hafnon (hafnium orthosilicate)
functional: HSE06
calculated minimum vertical band gap: 7.561 eV

GeO2 (space group I4/m)
functional: DD-r2SCANH
calculated minimum vertical band gap: 6.675 eV
observed: GeO2 (rutile, P42/mnm): band gap = 4.68 eV (10 K, optical absorption)

Mg2LaBiO6 (space group R-3)
functional: LDA (VWN)
calculated minimum vertical band gap: 2.302 eV

Rb2Ag2ThS4 (space group C2/m)
functional: r2SCAN
calculated minimum vertical band gap: 1.922 eV

Mg3BN3 (space group P63/mmc), +0.5% biaxial strain in the (11-20) plane
functional: RS-DDH
calculated minimum vertical band gap: 3.242 eV

Ba2TlIO6 (space group R3), keeping the Sr2TlIO6 lattice
functional: evGW0@PBEsol
calculated minimum vertical band gap: 3.898 eV

YZnAsS (space group R-3m)
functional: HLE17
calculated minimum vertical band gap: 0.736 eV

BeZnTe2 (space group R3m), +1.2% biaxial strain in the (0001) plane
functional: r2SCAN0
calculated minimum vertical band gap: 3.890 eV

BaSnZr2O6 (space group Imm2)
functional: HSE06
calculated minimum vertical band gap: 4.069 eV

Al3AsSb2 (space group I-4m2), -1.2% equibiaxial strain in (001)
functional: DD-RSH-CAM
calculated minimum vertical band gap: 1.536 eV

LaAlF6 (space group Fm-3m)
functional: PBEsol
calculated minimum vertical band gap: 6.776 eV

CsNaPbF6 (space group P312)
functional: SCAN+rVV10
calculated minimum vertical band gap: 4.429 eV